r²SCAN+rVV10 predicts that H$_{2}$Si$_{2}$C$_{2}$O [P$\bar{3}$m1, #164] has a bulk modulus of 70 GPa.

DFT-r2SCAN gives Ba$_{8}$Sr$_{7}$HgO$_{32}$ [P1, #1] a bulk modulus of 73 GPa.

DFT-r2SCAN gives GdSnTaO6 [P21/c] a bulk modulus of 154 GPa.

r²SCAN+rVV10 gives Mg$_{2}$Ca$_{7}$Sb$_{2}$Te$_{6}$ [R$\bar{3}$m, #166] a bulk modulus of 39 GPa.

DFT-PBEsol predicts that Ce2MnN3 [Immm, #71] has a bulk modulus of 192 GPa.

DFT-r2SCAN predicts that Sc5Zr7Ni8Cu4Sn12 [Cm] has a bulk modulus of 115 GPa.

r²SCAN+rVV10 gives Ta$_{3}$SeI$_{4}$Br$_{3}$ [P6$_{3}$mc, #186] a bulk modulus of 30 GPa.

r²SCAN+rVV10 gives SrGeOSe2 [P212121] a bulk modulus of 27 GPa.

DFT-r2SCAN predicts that Al$_{2}$TiGe [I4/mmm, #139] has a bulk modulus of 118 GPa.

DFT-r2SCAN predicts that Ni$_{12}$TaTi$_{3}$ [Im$\bar{3}$m, #229] has a bulk modulus of 219 GPa.

DFT-r2SCAN predicts that Ga$_{2}$Ir$_{5}$Sr$_{2}$ [R$\bar{3}$m, #166] has a bulk modulus of 165 GPa.

DFT-r2SCAN predicts that Mg$_{3}$Ba$_{3}$Li$_{2}$K$_{4}$H$_{18}$ [P$\bar{3}$m1, #164] has a bulk modulus of 28 GPa.

DFT-PBEsol predicts that PtLaGe [I4$_{1}$md, #109] has a bulk modulus of 111 GPa. When PtLaGe (I41md) is measured, the bulk modulus is 144 GPa (tetragonal, non-centrosymmetric ordered alpha-ThSi2 type, 300 K, high-pressure synchrotron powder XRD).

DFT-r2SCAN gives pyrite-type SiN$_{2}$ a bulk modulus of 351 GPa. Experimentally, it has a bulk modulus of 354 GPa.

r²SCAN+U+rVV10 gives VLiF$_{6}$ [P$\bar{3}$1c, #163] a bulk modulus of 18 GPa.

DFT-r2SCAN gives Ga$_{4}$CoTiGe [P4/mmm, #123] a bulk modulus of 117 GPa.

r²SCAN+U gives Ca2Nd2FeNb3O14 [P2/c] a bulk modulus of 168 GPa.

DFT-r2SCAN gives Ni$_{2}$Zr$_{7}$As$_{8}$ [Pm, #6] a bulk modulus of 110 GPa.

r²SCAN+D4 gives Sc3Ta2S10 [C2/m] a bulk modulus of 39 GPa.

DFT-r2SCAN gives Al$_{7}$Y$_{2}$NaC$_{7}$ [P$\bar{6}$m2, #187] a bulk modulus of 130 GPa.

r²SCAN+U gives TiMnO$_{4}$ [P4/m, #83] a bulk modulus of 129 GPa.

DFT-r2SCAN predicts that Pt$_{3}$Ir$_{6}$Ti$_{7}$N$_{3}$ [Pm$\bar{3}$m, #221] has a bulk modulus of 271 GPa.

DFT-r2SCAN predicts that o'-P2O5 [Pnma] has a bulk modulus of 45 GPa. When P2O5 (amorphous) is measured, the bulk modulus is 24.8 GPa (293 K).

DFT-r2SCAN gives Ag$_{5}$Cu [P4/mmm, #123] a bulk modulus of 110 GPa.

DFT-r2SCAN gives Ga$_{3}$Ag$_{3}$Te$_{2}$O$_{12}$ [Ia$\bar{3}$d, #230] a bulk modulus of 128 GPa.

r²SCAN+rVV10 gives Al$_{2}$HgSiSe$_{4}$S$_{2}$ [P$\bar{4}$, #81] a bulk modulus of 37 GPa.

DFT-r2SCAN gives Zr$_{3}$MgN$_{4}$ [I4/mmm, #139] a bulk modulus of 240 GPa.

DFT-r2SCAN gives OsIr [P-6m2] a bulk modulus of 406 GPa.

DFT-r2SCAN predicts that Lu3YS6 [Fdd2] has a bulk modulus of 56 GPa.

r²SCAN+U predicts that NiCr$_{3}$Ru$_{4}$B$_{8}$O$_{24}$ [R$\bar{3}$, #148] has a bulk modulus of 209 GPa.

r²SCAN+rVV10 gives Cr$_{5}$ScTe$_{9}$ [P$\bar{3}$, #147] a bulk modulus of 48 GPa.

DFT-PBEsol gives Zr$_{2}$CeCN$_{2}$ [C2/m, #12] a bulk modulus of 216 GPa.